Calculated properties

Compound; Symmetry; System; Theory; Computed band gap [eV]; measured
Tl₃CdSbO₅; #2; -; r²SCAN+rVV10; 1.77; -
NaLi₂AlF₆; #146; start: r²SCAN; GW (G₀W₀@r²SCAN); 13.43; -
CsPS₃; #71; -; HSE06; 2.98; -
LiAlAsCl₇; #186; -; HSE06; 4.73; -
CsRbI2; P4/mmm; -; HSE06; 4.75; -
CsAcMo₂O₈; #164; -; HSE06; 6.04; -
Ag2Te; I4132; -; PBE; 2.05; Ag2Te (P21/c): band gap 0.01 eV (absorption derived from THz-to-UV reflectivity)
SrZrN₂; #122; -; HSE06; 3.19; -
LaCuOSe; P4/nmm; -; HSE06; 2.72; band gap 2.8 eV (powder, diffuse reflectance absorption edge)
Ag₂TeBr₄; #2; -; r²SCAN+rVV10; 0.85; -
BaNiN; #62; -; r2SCAN; 0.00; -
LiYSe₂; #166; -; HSE06; 2.39; -